With SevenNet-0 (machine-learned potential), we obtain for Hf4CO [I41md] a volume of 16 Å³ per atom.
With hybrid DFT (HSE06), we obtain for α-niobium dioxide (under 6 GPa pressure) a change in volume of -2.261 %.
With DFT (r2SCAN), we obtain for MgGaSiN3 [Cc] (+2% equibiaxial strain in (001)) a mean electron mass of 0.31 electron masses.
With optPBE-vdW, we obtain for MnFe14Al [Cmmm] (under uniaxial strain of +1.5% in the [001] direction) a net moment of 1.9 μB per atom.
Calculations on Hf4WMn5 [P4/mmm] with rev-vdW-DF2 (remark: doubtful: it includes the strain energy of another functional's geometry) yield an energy of formation of -0.2 eV per atom.
With BEEF-vdW, we obtain for ZrPtNi3Pd [Cc] (remark: doubtful: it includes the strain energy of another functional's geometry) an energy of formation of -0.4 eV per atom.
With DFT (r2SCAN), we obtain for Zn2TlAlCl4 [Cm] an energy of formation of -1.0 eV per atom.
Calculations on ordered Zr0.5Ti1.5B [P-1] (-0.75% equibiaxial strain in (100)) with DFT (r2SCAN) yield a lattice constant a of 5.534 Å, a lattice constant b of 5.486 Å, a lattice constant c of 6.179 Å, a density of 5.139 g/cm³, a mean distance to the nearest neighbour of 2.184 Å and a shortest distance from Zr to its first shell of neighbours of 2.465 Å.
Calculations on ordered BeSnP1.5As0.5 [C2] with hybrid DFT (HSE06) yield a volume of 20 Å³ per atom.
Calculations on tetragonal lanthanum vanadate [I41/amd] (under uniaxial strain of -1% in the [100] direction) with SOGGA yield a mean electron mass of 1.17 electron masses.
With AM05, we obtain for RbTaP2O8 [C2/m] (under uniaxial strain of +1.5% in the [001] direction) (remark: doubtful) a mean electron mass of 1.08 electron masses.
With BEEF-vdW, we obtain for AuCu2Sn4 [R-3m] (remark: doubtful: it includes the strain energy of another functional's geometry) an energy of formation of 0.0 eV per atom.
Calculations on AuCu [Pm-3m] (+2.4% equibiaxial strain in (001)) with DFT (PBEsol) yield a volume of 14 Å³ per atom. As measured, unstrained AuCu (P4/mmm) has a volume of 14.39 Å³/atom (diffraction).
Calculations on In2AlAs3 [Imm2] with DFT (PBEsol) (remark: without LO-TO splitting) yield a top optical phonon of 338 cm⁻¹.
Calculations on MgBe4SSe4 [R3m] (+1% equibiaxial strain in (10-10)) with DFT (PBEsol) yield a volume of 18 Å³ per atom.
Calculations on Co6HfTiNbSi6 [Fmm2] with r2SCAN+rVV10 (remark: doubtful: it includes the strain energy of another functional's geometry) yield an energy of formation of -0.6 eV per atom.
Calculations on Ti4Mn3Fe [P4/mmm] (+2% biaxial strain in the (100) plane) with DFT (PBEsol) yield a volume of 13 Å³ per atom.
With DFT (r2SCAN), we obtain for Hf3CN2 [C2/m] a density of states within about 0.4 eV of the Fermi level of 0.250 states/eV per atom and an energy relative to the C2/m order with 50% unlike pairs of 8.787 meV/atom.
With DFT (r2SCAN), we obtain for Co5Cu2Al7 [Cmmm] (remark: doubtful: it includes the strain energy of another functional's geometry) an energy of formation of -0.5 eV per atom.
With hybrid DFT (HSE06), we obtain for AlNb2Mo [Fm-3m] a density of states within about 0.2 eV of the Fermi level of 0.821 states/eV per atom and a mean Fermi velocity of 4.076 10⁵ m/s.
With r2SCAN+D3(BJ), we obtain for simple cubic phosphorus (under 5 GPa pressure) a lattice constant a of 2.387 Å, a density of 3.782 g/cm³, a mean distance to the nearest neighbour of 2.387 Å, a shortest distance from P to its first shell of neighbours of 2.387 Å, a longest distance from P to its first shell of neighbours of 2.387 Å and a change in volume of -3.624 %. Experimentally, P (molecular P4) at ambient pressure has a density of 1.82 g/cm³.
With DFT (PBEsol), we obtain for CsRbBrI [P4/mmm] (-1% uniaxial strain along [100]) a volume of 48 Å³ per atom.
Calculations on Y12AlSn3 [P4/mmm] (lattice fixed to that of La12AlSn3) with DFT (PBEsol) yield a density of states within about 0.4 eV of the Fermi level of 1.360 states/eV per atom.
With MACE-MPA-0 (machine-learned potential), we obtain for La2Rh4PdBi3 [P-4m2] an energy of formation of -0.5 eV per atom.